Simulation summary

| crystal | space group | system | observed | theory | remark | result |
|---|---|---|---|---|---|---|
| WNb(010) surface | Cmmm, No. 65 | 18.2 Å thin film | - | DFT (r2SCAN) | doubtful: it includes the strain energy of another functional's geometry | surface energy γ 2.79 J/m^2 |
| PdNi | - | slab model of the (110) surface, slab thickness ca. 9 Å, Miller indices {100} in the underlying cubic lattice, Pt substitution at the outermost Pd positions | - | DFT (r2SCAN) | - | electron work function 5.31 eV |
| Ba₂HfRuO₆ | P4/mmm, No. 123 | substitutional F impurity at the O site (next to 2 Ru), dopant: F, 16.7% | - | DFT (PBEsol) | not the ground state | density of states within about 0.4 eV of the Fermi energy 0.383 states/eV per atom |
| hexagonal close-packed nickel(0001) surface | - | 6.0 Å thin film | - | DFT (PBE) | - | total magnetic moment per atom 0.65 μB/atom |
| GaAlSb2 | R3m | (11-20) surface, 8.8 Å film | - | DFT (PBE) | - | conduction band minimum below the vacuum level 3.96 eV |
| Heusler TiCo2Sn | Fm-3m | (110) surface, 6.4 Å film | - | DFT (LDA) | - | electron work function 4.57 eV |
| Ca₂NH (dicalcium nitride hydride) | P3̄m1, No. 164 | - | - | LAK | doubtful: it includes the strain energy of another functional's geometry | heat of formation -0.80 eV per atom |
| marcasite-type nickel diantimonide(010) surface | - | 15.7 Å thin film | - | MACE-MPA-0 (machine-learned potential) | - | surface energy γ 0.60 J/m^2 |
| Ta2W2TiC5 | I4/mmm | - | - | DFT (PBEsol) | - | heat of formation -0.43 eV per atom |
| Cd₂Zn₃S₅ | Cm, No. 8 | neutral S monovacancy (site 1 of 5), supercell size: 30 atoms | - | DFT (PBEsol) | - | computed largest energy gap near the Fermi level 1.606 eV; computed HOMO-LUMO gap 1.606 eV |
| orthorhombic magnesium germanium nitride(100) surface | Pna2₁, No. 33 | 13.9 Å thin film | MgGeN2 (Pna21): band gap 4.28 eV (film, optical transmittance) | HSE06@PBE | - | computed minimum direct energy gap 2.582 eV |
| MoSi2-type Au2Al | I4/mmm | (001) surface, 17.5 Å film | - | vdW-DF-cx | - | electron work function 4.52 eV |
| TiMo | Cmmm, No. 65 | - | - | optB86b-vdW | - | density of states within about 0.2 eV of the Fermi energy 1.227 states/eV per atom; Fermi velocity averaged over the Fermi surface 4.379 10⁵ m/s |
| Zr₃N₄ (trizirconium tetranitride) | I4̄3d, No. 220 | neutral Li interstitial, supercell size: 28 atoms | - | DFT (r2SCAN) | - | largest displacement of a host atom 0.239 Å |
| zinc-blende cadmium(II) telluride | - | - | a = 6.482 Å (zincblende, 298 K) | DFT (PBE) | - | unit-cell edge length a 6.594 Å |
| Hf4AgIn | C2/m | - | - | DFT (PBE) | - | density of states within about 0.2 eV of the Fermi energy 0.528 states/eV per atom |
| Ti₄CN₃ | Pm3̄m, No. 221 | - | - | DFT (LDA) | - | computed band-gap energy 0.00 eV |
| GeSi₂C₂Sn | P3m1, No. 156 | neutral Ge monovacancy, 24-atom supercell, referenced to the pure elements | - | DFT (PBE) | doubtful: it includes the strain energy of another functional's geometry | formation enthalpy -0.46 eV |
| Mg₂CdHg₃Te₆ | C2, No. 5 | - | - | PBE+D3 | - | V/N 33.9 Å³ per atom |
| In₅N₂P₃ | Imm2, No. 44 | - | - | PET-OMAD-S (machine-learned potential) | - | lowest optical-branch frequency at the BZ center (negative for an imaginary mode) 51.73 cm⁻¹ |
| MgCdSSe | P3m1, No. 156 | neutral Se monovacancy, supercell size: 36 atoms | - | HSE06@PBE | - | computed largest energy gap near the Fermi level 2.282 eV; computed HOMO-LUMO gap 2.282 eV |
| HfGeSi₄N₈ | Pm, No. 6 | - | - | GFN1-xTB (tight binding) | doubtful: the cell and its end members may not have kept one structure | mixing energy relative to GeSi₂N₄ and HfSi₂N₄ in the P21/m structure -90.05 meV atom⁻¹ |
| CuNiSe₂ | P3m1, No. 156 | - | - | DFT (r2SCAN) | - | unit-cell edge length a 3.807 Å; lattice parameter c 17.53 Å |
| rock-salt calcium monotelluride(110) surface | Fm3̄m, No. 225 | 11.1 Å thin film | bulk CaTe (Fm-3m): optical gap 4.1 eV | DFT (PBEsol) | - | computed band-gap energy 1.24 eV |